YGeTe3 (R-3, no. 148) by HSE06+D3 → HSE06 maximum zone-center phonon frequency without the non-analytical term correction 305 cm⁻¹, fraction of the total IR intensity in the strongest line (HSE06) 67 %, band strength A of the most intense infrared absorption with the HSE06 hybrid functional 519 km/mol per formula unit, volume-normalized sum of all IR mode intensities calculated with HSE06 4.94 km/mol per Å³, position of the strongest IR peak (HSE06) 147 cm⁻¹
Sr2CaSn5 (Cmcm, no. 63) by r2SCAN → G 20 GPa, elastic modulus 52 GPa
FeIrO4 (Cmmm, no. 65) by r2SCAN+U → total magnetic moment per atom 0.00 μB per atom
Hf5Sn2 (Cmcm, no. 63) by r2SCAN+rVV10 → total magnetic moment per atom 0.00 μB per atom
chalcopyrite CdSnP2(110) surface by r2SCAN → surface energy per unit area 0.70 J/m²
HoFe2Ge2 (I4/mmm, no. 139) by r2SCAN (remark: 4f moments left out) → site magnetic moment (max.) 2.75 μ_B, magnetic polarization J 0.75 T, abs((N_↑ − N_↓)/(N_↑ + N_↓)) at E_F 3 %, energy of the lowest non-ferromagnetic order relative to the ferromagnetic state 34 meV per magnetic atom [experimental value: saturation moment per atom 1.94 μB (along c, 2 K, SQUID magnetisation at 55 kOe)]
SrY2O4 (Pnma), temperature: 300, mass of: Sr, mass: 22.0 by Boltzmann equation in r2SCAN, with Sr's mass set to 22 → directionally averaged κ_L at 300 K from the r2SCAN phonon BTE with one element's mass altered 5.02 W/m-K, lattice thermal conductivity along the most conductive direction at 300 K (BTE, r2SCAN, atomic mass of one element changed) 8.81 W/m-K, κ_lat along the lowest-conductivity axis (T = 300 K, BTE, r²SCAN, mass of one atomic species changed) 3.10 W/m-K, lattice thermal conductivity anisotropy κ_max/κ_min at 300 K with one element's mass changed (BTE, r2SCAN) 2.84, direction-averaged κ_L at 300 K without isotope scattering (r2SCAN phonon BTE, modified atomic mass for one element) 5.03 W/m-K, average phonon linewidth-to-frequency ratio at 300 K from the r2SCAN Boltzmann transport equation with the mass of one element modified 2.38 %
La5AlTe4 (I4/m, no. 87) by r2SCAN → r2SCAN plasma frequency 2.87 eV, ρ(300 K) for 8 nm × 8 nm wire from r2SCAN 53.1 micro-ohm cm, electrical resistivity due to phonon scattering at 77 K, calculated with Ziman's formula and the r2SCAN functional 7.45 micro-ohm cm, r2SCAN Drude scattering time τ at 300 K 15.0 fs, phonon-limited (1/ρ)(dρ/dT) at T = 300 K from r2SCAN 0.351 % per K, maximum-to-minimum directional resistivity ratio from the r²SCAN functional 1.34
NaSrZrSbO6 (F-43m, no. 216) by r2SCAN → G 103 GPa, elastic modulus 257 GPa
CuHg2BS4 (I-42m, no. 121) by r2SCANh → total (electronic + ionic) dielectric constant 21.0
Cu2TiSe3 (C2/m, no. 12) by HSEsol → total magnetic moment per atom 0.00 μB per atom
GaSi2Sb (I-42d) by r2SCAN+rVV10 → formation energy 0.11 eV/atom